{"formula": "B2 ZrRu", "sg": "Pm-3m", "xc": "DFT (r2SCAN)", "volume [Å³ per atom]": 17.3, "experiment": "volume = 17.21 Å³/atom (diffraction)"}
{"formula": "antifluorite Na2Se", "sg": "Fm-3m", "xc": "revTPSS", "volume [Å³ per atom]": 26.7, "experiment": "volume = 26.31 Å³/atom (diffraction)"}
{"formula": "AlNb4C3 MAX phase", "xc": "PBE+D3", "ΔHf [eV atom⁻¹]": -0.60}
{"formula": "ZnEuGeS4", "sg": "Fddd", "xc": "hybrid DFT (HSE06)", "cell length a [Å]": 12.252, "b [Å]": 20.728, "c-axis lattice parameter [Å]": 20.782, "experiment": "a = 12.234, b = 20.398, c = 20.682 Å (296 K, diffraction, on the paper's own axes)"}
{"formula": "chalcopyrite zinc silicon arsenide", "sg": "I-42d", "xc": "DFT (r2SCAN)", "remark": "of the electrons alone, at long wavelengths", "refractive index (RI)": 3.32, "birefringence Δn": 0.0337, "experiment": "refractive index = 3.1 (experimental value quoted from a compilation)"}
{"formula": "Rb2AgVS4", "sg": "Fddd", "xc": "r2SCAN+rVV10", "ΔHf [eV atom⁻¹]": -1.12}
{"formula": "cerium cobalt boride (CeCo3B2)", "sg": "P6/mmm", "xc": "AM05", "magnetic moment [μB per atom]": 0.00}
{"formula": "MnAl2O4 spinel", "sg": "Fd-3m", "xc": "BLYP", "remark": "in its own antiferromagnetic order", "magnetic moment [μB per atom]": 0.00}
{"formula": "copper iron selenide (CuFeSe2)", "sg": "P-42m", "case": "geometry optimized with r2SCAN", "xc": "CAM-B3LYP", "calculated Eg^dir [eV]": 4.13}
{"formula": "half-Heusler TiCoSb", "sg": "F-43m", "xc": "OFR2", "volume [Å³ per atom]": 16.5}
{"formula": "potassium chloride (KCl)", "xc": "PBE+D3", "P-wave velocity [km/s]": 4.01, "transverse sound velocity vt [km/s]": 2.24, "Debye characteristic temperature [K]": 228, "experiment": "longitudinal speed of sound = 3.93 km/s (from the elastic moduli and density), transverse speed of sound = 2.18 km/s (sylvite), Debye temperature = 227 K (298 K, calorimetric, room temperature fit)"}
{"formula": "rutile chromium dioxide", "sg": "P42/mnm", "xc": "PBE0", "μ_spin(Cr) [μB]": 1.80}